DFT results

Experimentally, bulk InSb (zincblende, F-43m) has a band gap of 0.17 eV (300 K). Within DFT-r2SCAN, the (112̄0) surface plane of wurtzite indium antimonide (9.4 Å thick) is found to have a calculated Eg (direct) of 1.341 eV. In experiments on bulk Cs2HfCl6 (Fm-3m), the optical gap is 5.6 eV (powder, photoluminescence excitation maximum of the intrinsic 375 nm emission). The (111) surface plane of cesium hafnium chloride [#225] (11.9 Å thick) was studied in DFT-PBEsol, where its calculated Eg (direct) equals 4.247 eV. The (100) surface of SrSbBr [Fdd2] (4.9 Å film) was studied in PBE0@PBE (remark: doubtful: the cells may differ in a second way, such as a distortion that only some of them made, so their differences needn't come from the stated change), where its calculated Eg (direct) equals 1.512 eV. Within HSE06@PBE, In₂GaP₃ [#156] is found to have a calculated Eg (direct) of 1.323 eV. A sheet of WSeTe [P63mc] (2 layers) was studied in HSE06@PBE, where its calculated Eg (direct) equals 1.451 eV. As measured, bulk Si (Fd-3m) has a smallest direct gap of 3.4 eV (298 K, at Γ). Within GLLB-SC, the (001) surface plane of silicon (10.9 Å thick hydrogen-passivated film) is found to have a calculated Eg (direct) of 1.964 eV. In the lab, MgZn2O3 (alloy, P63mc) shows a band gap of 3.99 eV (film, optical transmission). MgZn₂O₃ [#156] was studied in DFT-PBEsol, where its calculated Eg (direct) equals 1.218 eV. The (112̄0) surface plane of CuPt-ordered Ga₀.₅Al₀.₅As (8.1 Å thick) was studied in DFT (LDA), where its calculated Eg (direct) equals 1.280 eV. Within DFT-PBE, the (100) surface plane of In₂AlAs₂Sb [#44] (4.4 Å thick) is found to have a calculated Eg (direct) of 1.296 eV. The (112̄0) surface plane of InAl₂As₃ [#156] (6.2 Å thick) was studied in HSE06@PBE, where its calculated Eg (direct) equals 1.218 eV. Within HSEsol, a sheet of PbGeAs2 [Cm] (2 layers) is found to have a calculated Eg (direct) of 0.691 eV. Within DFT (LDA), a sheet of Bi2Sb2SeSTe4 [Cm] (3 layers) (remark: doubtful: the gap is so narrow that the bands may be crossed or inverted) is found to have a calculated Eg (direct) of 0.117 eV. Ga₃AsSb₂ [#44] was studied in DFT-r2SCAN (remark: doubtful: the gap is so narrow that the bands may be crossed or inverted), where its calculated Eg (direct) equals 0.051 eV. The (110) surface plane of Zn₃SO₂ [#36] (10.4 Å thick) was studied in DFT-PBE, where its calculated Eg (direct) equals 1.692 eV. Within PBE0, the (010) surface plane of ScGa₂Al₃N₆ [#12] (8.9 Å thick) is found to have a calculated Eg (direct) of 2.014 eV. When bulk TiO2 (rutile, P42/mnm) is measured, the smallest direct gap is 3.2 eV. The (100) surface of rutile TiO2 [P42/mnm] (4.6 Å film) was studied in DFT-HSE06, where its calculated Eg (direct) equals 4.839 eV. Within DFT-PBEsol, the (110) surface plane of Li₂ClF [#123] (21.2 Å thick) is found to have a calculated Eg (direct) of 6.333 eV. SnGe2O6 [C2/c] was studied in DFT-HSE06, where its calculated Eg (direct) equals 4.093 eV. Within PBE0, the (100) surface of Sr2GaSbO6 [I4/m] (11.0 Å film) is found to have a calculated Eg (direct) of 3.330 eV. Experimentally, bulk ZnS (4H, P63mc) has a band gap of 3.85 eV. The (112̄0) surface plane of 4H-zinc sulfide (5.7 Å thick) was studied in HSE06@PBE, where its calculated Eg (direct) equals 3.883 eV. As measured, bulk Cs2NaInCl6 (Fm-3m) has an optical gap of 4.9 eV (powder, UV-vis absorption). Within HSE06@PBE, the (110) surface of Cs2NaInCl6 [Fm-3m] (11.1 Å film) is found to have a calculated Eg (direct) of 4.337 eV. A sheet of NbSeSBr2 [C2/m] (2 layers) was studied in HSE06@PBE, where its calculated Eg (direct) equals 1.928 eV. A sheet of MgSn5O6 [Pmm2] (2 layers) was studied in HSE06@PBE, where its calculated Eg (direct) equals 2.316 eV. The (010) surface plane of Al₃BP₄ [#8] (3.7 Å thick) was studied in PBE0@PBE, where its calculated Eg (direct) equals 3.411 eV.